Calculated properties

YRhGa2 (Cmcm) by r2SCAN+rVV10 → maximum plasma frequency over all directions 5.22 eV, plasma frequency spread Δωp (max − min) 0.82 eV
RbReSiN4 (P63) by r²SCAN → net magnetization 0.00 μ_B/atom
NaWNF4 (Cc) by HSE06 → computed E_gap 4.18 eV
chalcopyrite AgGaSe2 (I-42d) by HSE06 → computed Eg^dir 1.40 eV; vs experiment: band gap = 1.8 eV
GaAsO4 (gallium arsenate) (P-43n), gap: G0W0 by the Bethe-Salpeter equation (on r2SCAN's bands, from G0W0's gap) → computed first bright exciton energy (based on the G0W0 gap) 6.67 eV
BaBiI (I4/mmm) by r2SCAN+rVV10 → net magnetization 0.00 μ_B/atom
K2Sb2B2O7 (P-3m1), gap: HSE06, wavelength: 589, thickness: 500 by an independent-particle absorption spectrum (r2SCAN+rVV10, shifted to HSE06's gap) → Abbe value 20.1
Li2MgCl4 (Imma) by r²SCAN → volumetric mass density 2.12 g cm⁻³, ΔE vs. competing phases -4 meV/atom, cohesive energy of the solid 3.55 eV atom⁻¹
HgTlBi (P3m1) by GGA-PBEsol → average volume per atom 27.7 A^3/atom
sulvanite-type copper tantalum sulfide by r2SCAN+rVV10 → ΔHf -0.69 eV atom⁻¹
BaCd2In2 (I4/mmm) by r²SCAN → ΔHf -0.43 eV atom⁻¹
CaSn2Sb2Te (P4/nmm) by r²SCAN → ΔHf -0.59 eV atom⁻¹
Ca2Au2PbBi (P3m1) by anisotropic Eliashberg theory in PBEsol → Tc (aniso. Eliashberg) 0.0 K
TaNS (R-3m) by r2SCAN+rVV10 → ΔHf -1.27 eV atom⁻¹
ordered K0.5Na0.5Bi (P21/c) by r2SCAN+rVV10 → average volume per atom 35.2 A^3/atom
Li3Be2I7 (C2) by r2SCAN+rVV10 → dn_avg/dP 47.77 10⁻³ per GPa, highest photoelastic stress coefficient 13.25 per TPa, max. AOFM for longitudinal acoustic waves 49.95 10⁻¹⁵ s³/kg, highest value of the Brillouin figure n⁷p²/(ρv) 506 10⁻⁹ m² s/kg
YNbO4 (P2/c) by r²SCAN → ΔHf -3.46 eV atom⁻¹
Tl2CdAs2Te5 (R3m) by r2SCANh → average volume per atom 31.8 A^3/atom
KMgBr2Cl (Cmcm) by r2SCAN+rVV10 → ΔHf -1.98 eV atom⁻¹
ordered Sb2Te1.5Se1.5 (Cm) by rev-vdW-DF2 → volumetric mass density 5.98 g cm⁻³, ΔE vs. competing phases 39 meV/atom
hexagonal lithium iodide by r2SCAN+rVV10 → average volume per atom 32.1 A^3/atom; vs experiment: LiI (Fm-3m): volume = 27.00 Å³/atom (diffraction)
SbOBr (P4/nmm) by r²SCAN → electron DOS mass 0.52 mₑ, smallest principal value of the conduction-band effective mass tensor 0.26 mₑ, heaviest principal electron mass 1.93 mₑ, energy separation to the next conduction band at the CBM 0.40 eV, DOS effective mass md* for holes 2.43 mₑ, effective hole mass mh* along the direction of smallest mass 0.59 mₑ
RbTaMoO6 (P41) by r²SCAN → ΔHf -2.58 eV atom⁻¹
TiOBr (titanium oxybromide) (Pmmn) by HSE06+D3 → net magnetization 0.00 μ_B/atom
Li4WO5 (P-1) by HSE06 → computed Eg^dir 5.19 eV, computed band gap with SOC 5.12 eV, volumetric mass density 5.46 g cm⁻³, ΔE vs. competing phases -29 meV/atom; vs experiment: optical gap = 4.12 eV (powder, absorption onset in UV-Vis diffuse reflectance)
Mg6Pd (I4/mmm) by r²SCAN → ΔHf -0.21 eV atom⁻¹; vs experiment: Mg6Pd (Mg6Pd intermetallic, F-43m): formation enthalpy = -197.4 kJ/mol (direct drop calorimetry)
BaCN2 (barium cyanamide) (R-3m) by HSE06, of the electrons alone, at long wavelengths → optical anisotropy Δn 0.386, refractive index 1.734
TlLaSnTe3 (Imm2) by r2SCAN+rVV10 → net magnetization 0.00 μ_B/atom
BaPtSn2Bi (I4mm) by LDA → net magnetization 0.00 μ_B/atom
MnP-type RhSb by r²SCAN → net magnetization 0.00 μ_B/atom
L12 yttrium trialuminide by r²SCAN → ΔHf -0.44 eV atom⁻¹; vs experiment: YAl3 (P63/mmc): formation enthalpy = -185.6 kJ/mol (Calvet calorimetry)
Rb2Pd3S4 (Fmmm) by r²SCAN → net magnetization 0.00 μ_B/atom